{"compound": "rutile vanadium dioxide", "space_group": "P42/mnm", "method": "CHGNet 0.3.0 (machine-learned potential)", "remark": "doubtful: it relaxed to a cell whose proportions differ from the given one's by over 8%", "volume [Å^3/atom]": 10.3, "lab value": "volume = 9.77 Å³/atom (diffraction)"}
{"compound": "BaSnP2O8", "space_group": "C2/m", "system": "+2.4% uniaxial strain along [001], other dimensions held", "method": "PBE", "strain-induced change in total energy [meV per atom]": 3.150, "longitudinal stress in uniaxial tension (+) or compression (−) [GPa]": 2.698}
{"compound": "AgAl", "space_group": "P-6m2", "system": "+2% biaxial strain in the (0001) plane", "method": "EAM (force field)", "remark": "doubtful: it relaxed to a cell whose proportions differ from the given one's by over 8%", "strain-induced change in total energy [meV per atom]": 7.628, "average in-plane normal stress (+ tensile, − compressive) [GPa]": 3.340}
{"compound": "NbZrO4", "space_group": "P-4m2", "system": "-1.2% biaxial strain in the (001) plane", "method": "PBE", "DOS within ~0.2 eV of EF [states/eV per atom]": 0.649, "strain-induced change in total energy [meV per atom]": 5.505, "average in-plane normal stress (+ tensile, − compressive) [GPa]": -6.688}